{"formula": "LiHF", "sg": "C2/m", "xc": "PBEsol", "remark": "doubtful", "lattice constant c [Å]": 6.931, "β of the conventional cell [°]": 102.5}
{"formula": "rhombohedral MgVI4", "sg": "R-3m, no. 166", "case": "[11-20] axis strained uniaxially by +3.6%", "xc": "r2SCAN+D3(BJ)", "lattice constant c [Å]": 40.62, "density [g/cm³]": 4.746, "mean distance to the nearest neighbour [Å]": 2.866, "shortest distance from Mg to its first shell of neighbours [Å]": 2.887, "longest distance from Mg to its first shell of neighbours [Å]": 2.946, "mean transverse strain [%]": -0.840}
{"formula": "rhombohedral Sr2PtPd3", "sg": "R-3m, no. 166", "case": "(10-10) plane strained biaxially by -1.6%", "xc": "r²SCAN", "lattice constant c [Å]": 13.33, "density [g/cm³]": 9.646, "mean distance to the nearest neighbour [Å]": 2.884, "shortest distance from Sr to its first shell of neighbours [Å]": 3.177, "longest distance from Sr to its first shell of neighbours [Å]": 3.405, "strain normal to the (10-10) plane [%]": 1.622}
{"formula": "CuAlTe2", "sg": "I-42d", "case": "+1.5% biaxial strain in the (100) plane", "xc": "HSE06", "lattice constant c [Å]": 12.19, "density [g/cm³]": 5.121, "mean distance to the nearest neighbour [Å]": 2.625, "shortest distance from Te to its first shell of neighbours [Å]": 2.618, "longest distance from Te to its first shell of neighbours [Å]": 2.644, "strain normal to the (100) plane [%]": -1.652, "expt.": "unstrained CuAlTe2 (chalcopyrite, I-42d): a = 5.96, c = 11.77 Å (298 K), density 5.5 g/cm³"}
{"formula": "YMn2Ga2C", "sg": "P4/mmm", "case": "-3% uniaxial strain along [100]", "xc": "r²SCAN", "lattice constant c [Å]": 5.592, "density [g/cm³]": 6.575, "mean distance to the nearest neighbour [Å]": 2.268, "shortest distance from Y to its first shell of neighbours [Å]": 2.796, "longest distance from Y to its first shell of neighbours [Å]": 3.453, "mean transverse strain [%]": 0.818}
{"formula": "tetragonal SrHfO3", "sg": "I4/mcm, no. 140", "case": "(100) plane strained biaxially by +4.5%", "xc": "r²SCAN", "lattice constant c [Å]": 8.668, "density [g/cm³]": 7.200, "mean distance to the nearest neighbour [Å]": 2.222, "shortest distance from Hf to its first shell of neighbours [Å]": 2.080, "longest distance from Hf to its first shell of neighbours [Å]": 2.167, "strain normal to the (100) plane [%]": -2.989, "expt.": "unstrained SrHfO3 (orthorhombic perovskite, Pnma): density 7.6 g/cm³"}
{"formula": "trigonal NiRe2O8", "sg": "P-3m1, no. 164", "xc": "r2SCAN+rVV10", "remark": "doubtful", "lattice constant c [Å]": 5.980, "expt.": "c = 6.141 Å (single crystal, 295 K, single-crystal X-ray diffraction)"}
{"formula": "rhombohedral Lu2C3N6", "sg": "R32, no. 155", "case": "(10-10) plane strained biaxially by +1.5%", "xc": "r²SCAN", "lattice constant c [Å]": 15.15, "density [g/cm³]": 4.649, "mean distance to the nearest neighbour [Å]": 1.416, "shortest distance from N to its first shell of neighbours [Å]": 1.224, "longest distance from N to its first shell of neighbours [Å]": 1.224, "strain normal to the (10-10) plane [%]": -2.301, "expt.": "unstrained Lu2C3N6 (R32): a = 6.273, c = 14.681 Å (293 K, diffraction)"}
{"formula": "tetragonal Fe2AlSi", "sg": "P4/mmm, no. 123", "case": "(100) plane strained biaxially by -2.4%", "xc": "r²SCAN", "lattice constant c [Å]": 5.451, "density [g/cm³]": 6.619, "mean distance to the nearest neighbour [Å]": 2.366, "shortest distance from Al to its first shell of neighbours [Å]": 2.432, "longest distance from Al to its first shell of neighbours [Å]": 2.832, "strain normal to the (100) plane [%]": 2.005}
{"formula": "kesterite Cu2ZnGeS4", "sg": "I-4", "case": "+3% biaxial strain in the (100) plane", "xc": "HSE06", "lattice constant c [Å]": 10.88, "density [g/cm³]": 4.212, "mean distance to the nearest neighbour [Å]": 2.291, "shortest distance from S to its first shell of neighbours [Å]": 2.254, "longest distance from S to its first shell of neighbours [Å]": 2.367, "strain normal to the (100) plane [%]": -3.484, "expt.": "unstrained Cu2ZnGeS4 (I-4): a = 5.342, c = 10.51 Å (X-ray diffraction); unstrained Cu2ZnGeS4 (tetragonal): density 4.3561 g/cm³ (from lattice parameters, X-ray)"}
{"formula": "trigonal MgAs2O6", "sg": "P-31m, no. 162", "case": "[11-20] axis strained uniaxially by -2.4%", "xc": "HSE06", "lattice constant c [Å]": 4.580, "density [g/cm³]": 5.073, "mean distance to the nearest neighbour [Å]": 1.839, "shortest distance from O to its first shell of neighbours [Å]": 1.800, "longest distance from O to its first shell of neighbours [Å]": 1.825, "mean transverse strain [%]": 0.677}
{"formula": "rhombohedral CsOsF6", "sg": "R-3, no. 148", "xc": "HSE06", "lattice constant c [Å]": 8.267, "density [g/cm³]": 4.610, "mean distance to the nearest neighbour [Å]": 2.045, "expt.": "c = 8.12 Å (powder XRD)"}
{"formula": "trigonal Al2TaC3", "sg": "P-3m1, no. 164", "case": "(10-10) plane strained biaxially by -1%", "xc": "PBEsol", "lattice constant c [Å]": 7.421, "density [g/cm³]": 7.471, "mean distance to the nearest neighbour [Å]": 2.141, "shortest distance from Al to its first shell of neighbours [Å]": 2.121, "longest distance from Al to its first shell of neighbours [Å]": 2.200, "strain normal to the (10-10) plane [%]": 0.662}
{"formula": "rhombohedral Pb3Sn2SeTe4", "sg": "R-3m, no. 166", "case": "(11-20) plane strained biaxially by +0.8%", "xc": "HSE06", "lattice constant c [Å]": 55.76, "density [g/cm³]": 7.318, "mean distance to the nearest neighbour [Å]": 3.167, "shortest distance from Se to its first shell of neighbours [Å]": 3.112, "longest distance from Se to its first shell of neighbours [Å]": 3.145, "strain normal to the (11-20) plane [%]": -0.513}
{"formula": "tetragonal Sc4SiSe3", "sg": "I4/mmm, no. 139", "case": "[100] axis strained uniaxially by -2%", "xc": "r²SCAN", "lattice constant c [Å]": 11.05, "density [g/cm³]": 4.584, "mean distance to the nearest neighbour [Å]": 2.650, "shortest distance from Si to its first shell of neighbours [Å]": 2.613, "longest distance from Si to its first shell of neighbours [Å]": 2.731, "mean transverse strain [%]": 0.290}
{"formula": "tetragonal Co2PtNi", "sg": "I4/mmm, no. 139", "case": "(100) plane strained biaxially by -2%", "xc": "r²SCAN", "lattice constant c [Å]": 7.314, "density [g/cm³]": 12.90, "mean distance to the nearest neighbour [Å]": 2.533, "shortest distance from Ni to its first shell of neighbours [Å]": 2.528, "longest distance from Ni to its first shell of neighbours [Å]": 2.616, "strain normal to the (100) plane [%]": 3.418}